First-principles data

Calculations on rhombohedral Al$_2$N in R$\bar{3}$m, no. 166 with LDA yield an atomic volume of 10.7 Å³/atom. Calculations on orthorhombic Ta$_3$V$_2$W in Cmmm, no. 65 with HSE06 yield an atomic volume of 16.1 Å³/atom. Calculations on orthorhombic ordered Ga$_{0.75}$Al$_{0.25}$As$_{0.25}$Sb$_{0.75}$ in Pmm2, no. 25 with PET-OMat-S (machine-learned potential) yield an atomic volume of 28.3 Å³/atom. With PET-OMat-S (machine-learned potential), we obtain for tetragonal FeIr$_3$ in P4/mmm, no. 123 (+1.2% (110) biaxial strain) an atomic volume of 14.2 Å³/atom. With r2SCAN, we obtain for rhombohedral MgTa$_2$C in R$\bar{3}$m, no. 166 an atomic volume of 15.7 Å³/atom. Calculations on tetragonal AgInSe$_2$ with PBEsol yield an atomic volume of 27.3 Å³/atom. When it is measured, the volume is 27.27 Å³/atom (diffraction). Calculations on hexagonal PtNi$_5$ in P$\bar{6}$m2, no. 187 (+1.5% (0001) biaxial strain) with HSEsol (remark: doubtful) yield an atomic volume of 12.2 Å³/atom. Calculations on hexagonal TiNbWN$_3$ in P$\bar{6}$, no. 174 with r2SCAN yield an atomic volume of 10.2 Å³/atom. Calculations on cubic Cs$_2$SCl$_6$ in Fm$\bar{3}$m, no. 225 with PBEsol yield an atomic volume of 29.1 Å³/atom. With r2SCAN, we obtain for orthorhombic TiPtSi in Pnma, no. 62 an atomic volume of 14.8 Å³/atom. With r²SCAN+SOC, we obtain for Sc4Pt3 in R-3m an atomic volume of 19.4 Å³/atom. With r2SCAN, we obtain for TaNbMo6 in P4/mmm (-1% biaxial strain in the (100) plane) an atomic volume of 16.0 Å³/atom. Calculations on orthorhombic Ag$_2$HgGeS$_2$Se$_2$ in Fmm2, no. 42 with WC yield an atomic volume of 24.2 Å³/atom. Calculations on LaPt2Al3 in P6/mmm with r2SCAN yield an atomic volume of 18.6 Å³/atom. Calculations on cubic Hf$_3$NbCN$_3$ in Pm$\bar{3}$m, no. 221 with LDA yield an atomic volume of 11.1 Å³/atom. With r2SCAN, we obtain for cubic ordered NaTa$_{0.75}$Nb$_{0.25}$O$_3$ in Im$\bar{3}$m, no. 229 an atomic volume of 12.3 Å³/atom.